[SevenNet-l3i5 (machine-learned potential)] SnGe3Si8 (space group P3m1): V/N = 22 Å³/atom
[optB88-vdW] Ti₄Ru₅Ni (space group P4/mmm) (remark: doubtful): largest atomic spin magnetic moment = 0.232 μ_B
[rev-vdW-DF2] AlB2N3 (space group Fmm2) (remark: doubtful): hole effective mass (harmonic mean over directions) = 1.012 m_e
[DFT (LDA)] ordered Mg₀.₇₅Hg₀.₂₅F₂ (space group Pmmm) (remark: doubtful; without LO-TO splitting): highest-frequency Γ mode without LO–TO splitting = 632 cm⁻¹
[RPBE] Sc₃GaO₆ (space group R3) (remark: doubtful: it includes the strain energy of another functional's geometry): heat of formation = -2.9 eV atom⁻¹
[PBE+D3(BJ)] In₅GaSbBi₅ (space group Pmm2), -1% axial strain in the [010] direction: first-shell Bi bond distance (max.) = 3.133 Å, average transverse strain = 0.393 %
[DFT (LDA)] Sc2PCl (space group Fmmm), at 3 GPa: density of states within about 0.2 eV of the Fermi energy = 0.692 states/eV per atom
[DFT-PBE] YFe₄Al₈ (space group I4/mmm): density of states within about 0.4 eV of the Fermi energy = 0.535 states/eV per atom, DOS spin polarization near EF = -35.43 %, largest atomic spin magnetic moment = 1.606 μ_B
[DFT (LDA)] ordered Si₀.₅Ge₀.₅ (space group P3m1): V/N = 21 Å³/atom
[DFT-r2SCAN] PbAl₂HfO₆ (space group P4/mmm), P = 6 GPa: calculated energy band gap = 2.5 eV
[MACE-MPA-0 (machine-learned potential)] A15 Nb₃Au: heat of formation = -0.1 eV atom⁻¹
[DFT-PBE] Ti₂Si₃C₅ (space group P3m1), P = 10 GPa: calculated smallest direct gap = 1.176 eV
[DFT (LDA)] CdSn3S4 (space group P4mm) (remark: doubtful): density of states within about 0.2 eV of the Fermi energy = 0.125 states/eV per atom
[PBE+U] CsScMn₂F₁₀ (space group Pmma): net spin moment = 0.6 Bohr magnetons per atom
[SevenNet-0 (machine-learned potential)] Y₃Sc₂BN₆ (space group Cm): lowest zone-centre optic mode frequency (negative when imaginary) = -465.8 cm⁻¹
[PBE+D3(BJ)] ZrTe₂ (zirconium ditelluride) (space group P3̄m1): theoretical density = 6.756 g/cm^3, mean nearest-neighbour distance = 2.887 Å, lattice parameter along the a axis = 3.877 Å, unit-cell edge length c = 6.541 Å, avg. NN distance at the Zr site (6 neighbors) = 2.887 Å; vs measured: density = 6.38 g/cm³, a = 3.95, c = 6.63 Å (octahedral coordination)
[PET-OMat-S (machine-learned potential)] PbTe (space group Fm-3m), at 4 GPa: G_VRH = 20.19 GPa, aggregate Young's modulus Y (VRH) = 53.54 GPa, elastic tensor component C11 = 132.0 GPa, elastic tensor component C12 = 10.80 GPa, elastic tensor component C44 = 7.54 GPa, isotropic Poisson ratio (VRH) = 0.326; vs measured: PbTe (Fm-3m) at ambient pressure: shear modulus = 21.1 GPa (300 K, ultrasonic pulse-echo), Young's modulus = 58 GPa, Poisson's ratio = 0.26; PbTe (altaite, Fm-3m) at ambient pressure: C11 = 105.3 GPa (298 K), C12 = 7.64 GPa (298 K), C44 = 13.22 GPa (298 K)
[PBE+D3(BJ)] Mo2TiS5Se (space group P3m1): V/N = 18 Å³/atom
[rev-vdW-DF2] Ba₂SbNbO₆ (space group Amm2), P = 7.5 GPa: density of states within about 0.2 eV of the Fermi energy = 0.216 states/eV per atom
[DFT-HSE06] TiPBr (space group P3m1): calculated energy band gap = 1.8 eV
[DFT-PBE] TiNbC2 (space group P4/mmm): density of states within about 0.2 eV of the Fermi energy = 0.326 states/eV per atom, Fermi velocity averaged over the Fermi surface = 6.173 10⁵ m/s, G_VRH = 208.1 GPa, aggregate Young's modulus Y (VRH) = 499.7 GPa, elastic tensor component C11 = 542.7 GPa, elastic tensor component C12 = 176.1 GPa
[DFT-PBE] ordered AlAs₀.₅Sb₀.₅ (space group P3m1): lowest zone-centre optic mode frequency (negative when imaginary) = 56.37 cm⁻¹
[DFT-PBEsol] HfNb₃WC₅ (space group R3m), +1% biaxial strain in (0001), no Poisson relaxation: density of states within about 0.2 eV of the Fermi energy = 0.310 states/eV per atom, E_strained − E_unstrained = 4.964 meV/atom, mean in-plane stress (negative in compression) = 7.154 GPa
[rev-vdW-DF2] Ti₂Mo₂SeTe₇ (space group P3m1), (0001) biaxial strain, ε = -2.4%: strain perpendicular to the (0001) plane = 2.393 %
[DFT-PBEsol] anatase hafnia (space group I4₁/amd): V/N = 14 Å³/atom; vs measured: HfO2 (P21/c): volume = 11.53 Å³/atom (diffraction)
[MACE-MPA-0 (machine-learned potential)] CuO (space group P63mc) (remark: without LO-TO splitting): highest-frequency Γ mode without LO–TO splitting = 429 cm⁻¹; vs measured: CuO (monoclinic (tenorite), C2/c): highest zone-centre phonon = 625 cm⁻¹ (powder, 300 K, Raman spectroscopy)
[DFT-PBE] Hf2Zr3N5 (space group R-3m): lattice parameter along the a axis = 3.236 Å, unit-cell edge length c = 39.63 Å, theoretical density = 9.709 g/cm^3, mean nearest-neighbour distance = 2.275 Å
[DFT-PBEsol] FeCo₂Pt (space group Pmm2), +0.8% axial strain in the [010] direction: V/N = 12 Å³/atom
[PET-OMat-S (machine-learned potential)] Sn3C2Ge (space group I-4m2): G_VRH = 39.77 GPa, aggregate Young's modulus Y (VRH) = 101.8 GPa, elastic tensor component C11 = 120.9 GPa, elastic tensor component C12 = 55.17 GPa, elastic tensor component C13 = 57.75 GPa, elastic tensor component C33 = 110.7 GPa
[DFT-PBE] Cr₃GaO (space group Pm3̄m), P = 5 GPa: V/N = 11 Å³/atom
[DFT-PBE] BaSrHf₂O₆ (space group Pmm2), +3.6% axial strain in the [001] direction: lattice parameter along the a axis = 4.153 Å, unit-cell edge length b = 5.846 Å, unit-cell edge length c = 6.126 Å, theoretical density = 7.570 g/cm^3, mean nearest-neighbour distance = 2.220 Å, d_min(Ba–first shell) = 2.919 Å
[DFT-PBEsol] NbAs₂ (niobium diarsenide) (space group I4/mmm): density of states within about 0.2 eV of the Fermi energy = 0.464 states/eV per atom, Fermi velocity averaged over the Fermi surface = 8.115 10⁵ m/s, G_VRH = 100.2 GPa, aggregate Young's modulus Y (VRH) = 246.9 GPa, elastic tensor component C11 = 270.8 GPa, elastic tensor component C12 = 111.2 GPa